Computed values

| Crystal | Space group | Case | Theory | Remark | Result | measured |
|---|---|---|---|---|---|---|
| La3Se2SF3 | R32, no. 155 | - | r2SCAN+SOC | - | formation enthalpy -3.35 eV/atom | - |
| Ag2CdZn3AlGaS8 | P1 | - | r²SCAN | - | hole effective mass (harmonic mean over directions) 0.654 m₀; maximum phonon frequency at Γ (simulation cell) 442.0 cm-1; enthalpy of mixing ΔH_mix from the P1 end members Ag2CdZn3Ga2S8 and Ag2CdZn3Al2S8 0.323 meV/atom | - |
| Sr4BaS5 | I4/mmm | - | PET-MAD-S 1.6 (machine-learned potential) | without LO-TO splitting | highest-frequency Γ mode without LO–TO splitting 277 cm-1 | - |
| Zn3Al | P-1, no. 2 | - | GGA-PBEsol | - | mean atomic volume 14.8 Å³/atom | - |
| cubic zirconium carbide | - | +2% uniaxial strain along [111], other dimensions held | HSEsol | - | calculated band gap 0.00 eV | - |
| Sc2GaAl2N5 | R3m, no. 160 | - | SevenNet-0+D3(BJ) (machine-learned potential) | - | mean atomic volume 9.6 Å³/atom | - |
| FeNbO4 | F222 | - | GGA-PBEsol | - | mean atomic volume 12.1 Å³/atom | FeNbO4 (P2/c): volume = 10.82 Å³/atom (diffraction) |
| CaGaH5 | P21 | +3% biaxial strain in the (001) plane | SevenNet-l3i5 (machine-learned potential) | - | average in-plane stress (tensile positive) 1.410 GPa | - |
| Y3Cu2PdIn3 | P-62m, no. 189 | - | HSE06 | - | elastic stiffness constant C33 92.45 GPa; elastic stiffness constant C44 64.15 GPa; maximum phonon frequency at Γ (simulation cell) 171.4 cm-1; VRH Poisson's ratio 0.293; aggregate compressional wave velocity VP 4.313 km s⁻¹; aggregate shear-wave velocity VS 2.332 km s⁻¹ | - |
| zircon-type lutetium phosphate | I41/amd, no. 141 | at 4 GPa | GGA-PBEsol | without LO-TO splitting | highest-frequency Γ mode without LO–TO splitting 1070 cm-1 | LuPO4 (I41/amd) at ambient pressure: highest zone-centre phonon = 1069 cm⁻¹ (single crystal, polarized micro-Raman at room temperature) |
| Ge2Te2SSe | Cm | - | rVV10 | - | formation enthalpy -0.08 eV/atom | - |
| In4Sb3Bi | P-43m | +1.5% biaxial strain in the (001) plane | GGA-PBEsol | - | frequency of the lowest Γ-point optical mode (negative values denote imaginary frequencies) 29.28 cm-1 | - |
| InAlSb2 | R3m | - | GGA-PBEsol | - | frequency of the lowest Γ-point optical mode (negative values denote imaginary frequencies) 28.92 cm-1 | - |
| Hf2VCN2 | Cm, no. 8 | on the lattice of Nb2VCN2 | LDA | - | average DOS within approximately ±0.2 eV of the Fermi level 0.667 states/eV per atom | - |
| K5Li3O4 | P-43m, no. 215 | - | r²SCAN | doubtful | hole effective mass (harmonic mean over directions) 7.385 m₀ | - |
| AgZr2Sn | I4/mmm | - | r2SCAN-L | - | mean atomic volume 21.0 Å³/atom | - |
| Ba2Sc2O5 | P4/mmm, no. 123 | at 9 GPa | GGA-PBEsol | without LO-TO splitting | highest-frequency Γ mode without LO–TO splitting 800 cm-1 | - |
| Al2Se5 | I4/m, no. 87 | -0.5% biaxial strain in the (001) plane | r2SCAN+D3(BJ)-ATM | - | calculated band gap 1.94 eV | - |
| LiTlS | P3m1, no. 156 | - | r²SCAN | - | calculated minimum direct band gap 2.395 eV | - |
| H2Mg2O3 | P-3m1 | - | HSE06+D3(BJ) | - | mean atomic volume 8.2 Å³/atom | - |
| HfIn3N4 | Pm-3m, no. 221 | -0.8% biaxial strain in the (110) plane | SCAN+rVV10 | - | average DOS within approximately ±0.2 eV of the Fermi level 0.259 states/eV per atom; energy relative to the unstrained structure 1.696 meV/atom; average in-plane stress (tensile positive) -2.098 GPa | - |
| MgLaZn2Cd | I-4m2, no. 119 | - | rSCAN | doubtful: it includes the strain energy of another functional's geometry | formation enthalpy -0.32 eV/atom | - |
| NbCu2 | I4/mmm, no. 139 | - | HSE06 | - | formation enthalpy 0.13 eV/atom | - |
| MgLaPdAg | R3m, no. 160 | - | LDA | - | average DOS within approximately ±0.2 eV of the Fermi level 0.541 states/eV per atom; average vF 5.287 10⁵ m/s | - |